Task: estimate the AM05 result for a neutral nitrogen interstitial (N(i)) in orthorhombic InAlN2 in #31 (supercell size: 32 atoms) (remark: doubtful).
Answer: computed maximum gap around the Fermi energy 0.525 eV
Experimentally, Al0.5In0.5N (alloy, wurtzite, P63mc) has an optical gap of 2.56 eV (film, sputtered on sapphire, degenerate n-type 10^20-10^21 cm-3, Burstein-Moss shifted).

Q: What does GLLB-SC give for rhombohedral GeBi2Te4 in #166?
A: The computed maximum gap around the Fermi energy is 1.181 eV and the computed occupied-unoccupied gap is 1.181 eV.
As measured, it has a band gap of 0.18 eV.

Q: What does HSE06 give for Pb substituting for Al (site 1 of 2) in SrAl4O7 in C2/c (1 in 16)?
A: The computed maximum gap around the Fermi energy is 2.420 eV, the computed occupied-unoccupied gap is 1.630 eV, the total spin magnetic moment of the cell is 1 μ_B and the largest local magnetic moment (spin contribution) is 0.263 μ_B.
When SrAl4O7 (C2/c) is measured, the optical gap is 5.11 eV (powder, doped with 15% Dy3+, combustion synthesis, UV absorption).

Q: What does HSE06 give for a neutral Cs-on-Rb antisite in CsRbPtC2 in P3m1 (30-atom cell)?
A: The computed maximum gap around the Fermi energy is 1.947 eV and the computed occupied-unoccupied gap is 1.947 eV.

Q: What does HSE06 give for aluminum-site germanium (Ge(Al)) in chalcopyrite AgAlSe2 (substitution level 1/10)?
A: The computed maximum gap around the Fermi energy is 0.998 eV, the computed occupied-unoccupied gap is 0.375 eV, the total spin magnetic moment of the cell is 1 μ_B and the largest local magnetic moment (spin contribution) is 0.150 μ_B.
Measurements on undoped AgAlSe2 (chalcopyrite, I-42d) find a band gap of 2.55 eV.

Q: What does r2SCAN+rVV10 give for a neutral Au-on-Cs antisite in Cs2AuMnBr6 in I4/mmm (30-atom cell)?
A: The computed maximum gap around the Fermi energy is 0.530 eV and the computed occupied-unoccupied gap is 0.217 eV.

Task: estimate the SCAN result for As substituting for Se (3-fold site) in BiSb5Se2Te7 in P3m1 (1 in 6).
Answer: computed maximum gap around the Fermi energy 0.251 eV and computed occupied-unoccupied gap 0.000 eV

Task: estimate the mTASK result for PdSnS4 in C2/m.
Answer: computed maximum gap around the Fermi energy 1.017 eV and computed occupied-unoccupied gap 1.017 eV

Q: What does LDA give for triclinic SiO2 in #1?
A: The computed maximum gap around the Fermi energy is 6.497 eV and the computed occupied-unoccupied gap is 6.497 eV.
Measurements on SiO2 (α-quartz, P3121) find a band gap of 8.9 eV.

Q: What does r2SCANh give for rhombohedral LiNbO3 in #161?
A: The computed maximum gap around the Fermi energy is 4.836 eV and the computed occupied-unoccupied gap is 4.836 eV.
As measured, it has an optical gap of 3.78 eV (ferroelectric, direct, optical absorption).

Q: What does HSE06 give for phosphorus-site germanium (Ge(P)) (6-fold site) in monoclinic Ca3Al2P4 in #15 (substitution level 1/16)?
A: The computed maximum gap around the Fermi energy is 0.860 eV, the computed occupied-unoccupied gap is 0.646 eV, the total spin magnetic moment of the cell is 1 μ_B and the largest local magnetic moment (spin contribution) is 0.272 μ_B.

Task: estimate the r2SCAN result for Ti substituting for Hf in a sheet of HfS2 (11.1% Ti).
Answer: computed maximum gap around the Fermi energy 1.325 eV and computed occupied-unoccupied gap 1.325 eV

Q: What does DD-RSH-CAM give for Hg substituting for Cd in BeCd2O3 in Cmc21 (1 in 16)?
A: The computed maximum gap around the Fermi energy is 3.070 eV and the computed occupied-unoccupied gap is 3.070 eV.

Q: What does PBEsol give for cesium-site potassium (K(Cs)) in tetragonal CsLiCdTe2 in #119 (substitution level 1/9)?
A: The computed maximum gap around the Fermi energy is 1.512 eV and the computed occupied-unoccupied gap is 1.512 eV.

Q: What does LDA give for chalcopyrite CuBSe2?
A: The computed maximum gap around the Fermi energy is 1.385 eV and the computed occupied-unoccupied gap is 1.385 eV.

Q: What does HSE06 give for fluorine-site chlorine (Cl(F)) (next to 1 Fe and 2 Mg) in monoclinic MgFeF4 in #15 (substitution level 1/16) (remark: doubtful)?
A: The computed maximum gap around the Fermi energy is 3.927 eV.

Task: estimate the DSH result for a neutral indium monovacancy (V(In)) in orthorhombic In2STe2 in #43 (supercell size: 30 atoms).
Answer: computed maximum gap around the Fermi energy 1.872 eV, computed occupied-unoccupied gap 1.872 eV, total spin magnetic moment of the cell 1 μ_B and largest local magnetic moment (spin contribution) 0.394 μ_B

Task: estimate the r2SCAN result for Mg substituting for Sr in tetragonal SrHfO3 in I4/mcm (1 in 6).
Answer: computed maximum gap around the Fermi energy 4.729 eV and computed occupied-unoccupied gap 4.729 eV
Measurements on undoped SrHfO3 (cubic perovskite, Pm-3m) find a band gap of 6.1 eV.

Task: estimate the GW (G0W0@HSE06) result for 1T-TiS2.
Answer: computed maximum gap around the Fermi energy 0.781 eV and computed occupied-unoccupied gap 0.781 eV
Experiment gives TiS2 (P-3m1) an optical gap of 0.7 eV (C6 (CdI2 type), 298 K, near-stoichiometric, slightly Ti-rich).

Task: estimate the HSE06 result for orthorhombic BaMgSi in #62.
Answer: computed maximum gap around the Fermi energy 0.419 eV and computed occupied-unoccupied gap 0.419 eV

Task: estimate the AM05 result for a neutral Te vacancy (next to 2 Cd and 2 Hg) in CdHg2SeTe2 in Imm2 (30-atom cell).
Answer: computed maximum gap around the Fermi energy 0.513 eV and computed occupied-unoccupied gap 0.513 eV

Task: estimate the HSE06 result for triclinic CdHg2SeO6 in #2.
Answer: computed maximum gap around the Fermi energy 2.803 eV and computed occupied-unoccupied gap 2.803 eV

Task: estimate the vdW-DF-cx result for rhombohedral KScSe2 in #166.
Answer: computed maximum gap around the Fermi energy 1.354 eV and computed occupied-unoccupied gap 1.354 eV

Task: estimate the GW (G0W0@r2SCAN) result for orthorhombic Ag2BiO3 in #34 (remark: doubtful).
Answer: computed maximum gap around the Fermi energy 1.528 eV
As measured, it has an optical gap of 1.25 eV (roughly, at an unstated temperature, by spectroscopic ellipsometry, on a polycrystal).